Computed values

## Al₄P₃As (space group R3m, No. 160)
DFT-PBE results
remark: without LO-TO splitting
top zone-centre optical mode: 452 cm⁻¹

## CaSr₂Bi₂ (space group P3̄m1, No. 164)
PET-OMAD-S (machine-learned potential) results
remark: without LO-TO splitting
top zone-centre optical mode: 134 cm⁻¹

## MoRuCo₂ (space group P4/mmm, No. 123), on the lattice of TaRuCo2
DFT-PBEsol results
remark: without LO-TO splitting
top zone-centre optical mode: 213 cm⁻¹

## Ta₂NbN₃ (space group P6̄, No. 174)
DFT-r2SCAN results
remark: without LO-TO splitting
top zone-centre optical mode: 682 cm⁻¹

## CsCl-type MgAu, -2.4% uniaxial strain along [001]
DFT-PBE results
remark: without LO-TO splitting
top zone-centre optical mode: 206 cm⁻¹

## AuZnAs (space group F4̄3m, No. 216)
DFT-PBEsol results
remark: without LO-TO splitting
top zone-centre optical mode: 108 cm⁻¹

## B11 ZrAg (space group P4/nmm, No. 129)
PET-OMAD-S (machine-learned potential) results
remark: without LO-TO splitting
top zone-centre optical mode: 212 cm⁻¹

## monoclinic ZrO2 (space group P21/c), at 6 GPa
DFT-PBEsol results
remark: without LO-TO splitting
top zone-centre optical mode: 743 cm⁻¹
lab value: ZrO2 (monoclinic, P21/c) at ambient pressure: highest zone-centre phonon = 753 cm⁻¹ (powder, Raman spectroscopy)